* cubic GaP: revTPSS isotropic shear modulus 51.3 GPa, isotropic Young's modulus 127 GPa, isotropic Poisson's ratio 0.240, elastic constant C11 129 GPa, elastic constant C12 57.7 GPa, elastic constant C13 57.7 GPa [expt.: shear modulus 56.5 GPa, Young's modulus 140 GPa, Poisson's ratio 0.244 (isotropic average of measured elastic constants), C11 140.5 GPa (cubic), C12 62.53 GPa (zincblende, single crystal, 300 K, n-type, 1-8e16 cm-3)]
* A15 Mo3Si: RPBE isotropic shear modulus 126 GPa, isotropic Young's modulus 321 GPa, isotropic Poisson's ratio 0.277, elastic constant C11 450 GPa, elastic constant C12 135 GPa, elastic constant C13 135 GPa [expt.: Young's modulus 295 GPa (A15), C11 505 GPa (single crystal, nanoindentation)]
* chalcopyrite CuAlS2 (I-42d): AM05 isotropic shear modulus 36.8 GPa, isotropic Young's modulus 97.0 GPa, isotropic Poisson's ratio 0.316, elastic constant C11 117 GPa, elastic constant C12 70.3 GPa, elastic constant C13 73.6 GPa
* forsterite (Mg2SiO4) (Pnma): r2SCAN+rVV10 isotropic shear modulus 85.7 GPa, isotropic Young's modulus 212 GPa, isotropic Poisson's ratio 0.238, elastic constant C11 210 GPa, elastic constant C12 75.6 GPa, elastic constant C13 72.1 GPa [expt.: shear modulus 81 GPa (olivine, 298 K), Young's modulus 201 GPa (orthorhombic, polycrystal, 293 K, isotropic average from single-crystal data), Poisson's ratio 0.239 (orthorhombic, 293 K, polycrystal average from single-crystal data)]
* calcite CaCO3 (R-3c): rev-vdW-DF2 isotropic shear modulus 33.2 GPa, isotropic Young's modulus 87.5 GPa, isotropic Poisson's ratio 0.319, elastic constant C11 157 GPa, elastic constant C12 62.7 GPa, elastic constant C13 58.3 GPa [expt.: shear modulus 32 GPa (calcite, 298 K, polycrystalline average), Young's modulus 84 GPa (calcite, polycrystal, quasi-isotropic average), Poisson's ratio 0.314 (calcite, 298 K, Hill average from measured single-crystal stiffnesses, ultrasonic pulse), C11 144.5 GPa (calcite, single crystal, 298 K), C12 57.9 GPa (Brillouin spectroscopy), C13 53.5 GPa (calcite)]
* KCN (Pmmn): DFT-PBEsol isotropic shear modulus 5.87 GPa, isotropic Young's modulus 15.8 GPa, isotropic Poisson's ratio 0.343
* YAG (Y3Al5O12) (Ia-3d): vdW-DF-cx isotropic shear modulus 108 GPa, isotropic Young's modulus 270 GPa, isotropic Poisson's ratio 0.250, elastic constant C11 325 GPa, elastic constant C12 108 GPa, elastic constant C13 108 GPa [expt.: shear modulus 113 GPa, Young's modulus 280 GPa (garnet, 300 K), Poisson's ratio 0.25 (garnet, single crystal, average from measured elastic constants, Brillouin scattering), C11 333.5 GPa (garnet), C12 106.4 GPa (cubic, single crystal, 298 K)]
* chalcopyrite CdSnAs2: DFT (r2SCAN) isotropic shear modulus 25.8 GPa, isotropic Young's modulus 66.9 GPa, isotropic Poisson's ratio 0.297, elastic constant C11 77.8 GPa, elastic constant C12 43.5 GPa, elastic constant C13 44.3 GPa [expt.: Young's modulus 75.3 GPa]